ZnNi2Pt (I-4m2)
functional: r2SCAN
calculated Eg: 0.0 eV

TiW2Si2C5 (P3m1)
functional: WC
calculated Eg: 0.0 eV

Mg5SSeTe3 (R3m)
functional: SCAN+rVV10
calculated Eg: 2.2 eV

BiSbO3 (Pna2_1), -3% uniaxial strain parallel to [100]
functional: HSE06
calculated Eg: 3.5 eV

Ge5SSe2Te2 (R-3m)
functional: HSE06
calculated Eg: 0.3 eV

Si7C (Pmm2), +2.4% uniaxial strain along [010]
functional: mBEEF
calculated Eg: 0.0 eV

Cu2SnCl6 (R3), -1.5% biaxial strain in the (0001) plane
functional: RS-DDH
calculated Eg: 2.6 eV

AlMg2NaS4 (I-42m), -1.2% (100) biaxial strain
functional: DSH
calculated Eg: 5.5 eV

Ca4KSb3 (P4/mmm)
functional: HSE06
calculated Eg: 0.8 eV

MgGaNiRu (Pmmm)
functional: r2SCAN+rVV10
calculated Eg: 0.0 eV

calcium molybdenum oxide (P4/nbm)
functional: DD-r2SCANH
calculated Eg: 5.5 eV
experimental value: CaMoO4 (tetragonal scheelite, I41/a): band gap 4.5 eV (single crystal, optical absorption)

copper(I) gallium oxide (I-42d)
functional: WC
calculated Eg: 0.0 eV
experimental value: CuGaO2 (delafossite): optical gap 3.6 eV (direct absorption edge)